* zinc germanium nitride (ZnGeN$_{2}$) (R3m), (11$\bar{2}$0) surface, 8.1 Å slab: PBE valence band maximum below the vacuum level 5.47 eV
* (0 1 0)-oriented In$_{3}$PAsSb surface (Imm2), 4.4 Å slab: TPSS valence band maximum below the vacuum level 4.76 eV
* aluminum arsenide (AlAs), (110) film, with a thickness of about 14 Å: HSE06@PBE valence band maximum below the vacuum level 5.76 eV
* (1 0 0)-oriented beta-InGaO$_{3}$ surface, 12.7 Å slab: r²SCANh valence band maximum below the vacuum level 7.54 eV
* GaAlNP (P3m1), (11-20) surface, 8.9 Å film: LDA valence band maximum below the vacuum level 5.34 eV
* (0 1 0)-oriented Ge$_{5}$Si surface (Imm2), 12.1 Å thick hydrogen-passivated film: optB88-vdW valence band maximum below the vacuum level 4.56 eV
* (1 1 0)-oriented chalcopyrite zinc tin phosphide surface (I$\bar{4}$2d), 4.0 Å slab: PBEsol valence band maximum below the vacuum level 5.40 eV [experiment: ZnSnP2 (I-42d): ionisation energy = 5.2 eV]
* Hf$_{3}$Se$_{2}$S$_{3}$Te, sheet: PBE0@PBE valence band maximum below the vacuum level 6.45 eV